First-principles data

crystal & symmetry & system & theory & remark & result & experiment \\
\hline
C$_{3}$H$_{9}$ISn & P2$_{1}$/m & - & PET-OMAD-S+D3(BJ) (machine-learned potential) & - & minimum optical phonon frequency ω$_{min}$ at the Γ point (imaginary modes negative) 30.06 cm-1 & - \\
HgB$_{4}$O$_{7}$ & Cmcm & - & DFT (r2SCAN) & - & Voigt–Reuss–Hill shear modulus 106.2 GPa; polycrystalline Young's modulus (Hill) 273.9 GPa; ν (Hill average) 0.289; v$_{L}$ (polycrystal) 7.816 km s⁻¹; transverse sound velocity v$_{t}$ of the polycrystalline aggregate 4.255 km s⁻¹ & - \\
Co$_{2}$PtNi$_{3}$ & P3m1 & (0001) in-plane biaxial strain of -3.6% & DFT (PBEsol) & - & out-of-plane strain normal to (0001) 2.369 % & - \\
ordered Ga$_{0.2}$Al$_{0.8}$P$_{0.8}$As$_{0.2}$ & I-4 & - & DFT (PBEsol) & - & calculated smallest valence-to-conduction band gap at the same k-point 1.893 eV & - \\
Cu7Sn3 & C2/m & -1.5% uniaxial strain along [001] & vdW-DF2 & - & calculated band gap 0.0 eV & - \\
Ti$_{8}$Ir & I4/mmm & under 8 GPa pressure & DFT (r2SCAN) & - & atomic volume 16 Å3/atom & - \\
GaAlS$_{3}$ & Cmc2$_{1}$ & (010) in-plane biaxial strain of -2.25% & HSE06+D3 & - & calculated band gap 3.7 eV & - \\
HfVS$_{3}$Te & P3m1 & (0001) in-plane biaxial strain of +3% & DFT (r2SCAN) & - & magnetization M 0.2 μ_B/atom & - \\
Ru$_{3}$NiGa$_{2}$ & P-3m1 & - & PBEsol+DMFT & - & maximum long-time d-shell magnetic moment in the paramagnetic phase 0.181 μ_B; largest equal-time local magnetic moment of any d shell 1.524 μ_B; quasiparticle mass enhancement 1/Z 1.314 & - \\
ordered Cd$_{0.75}$Mg$_{0.125}$Zn$_{0.125}$S$_{0.75}$Se$_{0.25}$ & Fmm2 & - & AK13 & - & calculated smallest valence-to-conduction band gap at the same k-point 2.747 eV & - \\
FePt$_{3}$ & I4/mmm & (001) in-plane biaxial strain of +1.5% & DFT (PBEsol) & - & atomic volume 14 Å3/atom & unstrained FePt3 (Pm-3m): volume = 14.42 Å³/atom (diffraction) \\
MnPt$_{14}$Sn & P4/mmm & - & PBEsol+DMFT & - & maximum long-time d-shell magnetic moment in the paramagnetic phase 3.686 μ_B; largest equal-time local magnetic moment of any d shell 3.797 μ_B & - \\
C3H5N9 & P-1 & +1% biaxial strain in the (001) plane & r²SCAN+D3(BJ) & doubtful & directional harmonic mean hole mass ⟨1/m$_{h}$*⟩⁻¹ 5.458 m_e & - \\
Pt$_{7}$Ni$_{4}$ & P-1 & (010) in-plane biaxial strain of -1% & DFT (PBEsol) & - & D(E) averaged from about 0.4 eV below to about 0.4 eV above E$_{F}$ 1.492 states/eV per atom; spin polarisation near the Fermi level -30.59 %; largest atomic spin magnetic moment 0.689 μ_B; strain energy per atom 3.111 meV per atom; half-trace of the in-plane stress tensor (compression negative) -3.580 GPa & - \\
Ti8P2Sb5As & Fmm2 & - & DFT (r2SCAN) & doubtful: it includes the strain energy of another functional's geometry & ΔH$_{f}$ -0.7 eV atom⁻¹ & - \\
Fr5BrClI3 & P1 & P1 order with 40% unlike pairs & hybrid DFT (HSE06) & - & calculated band gap 4.5 eV & - \\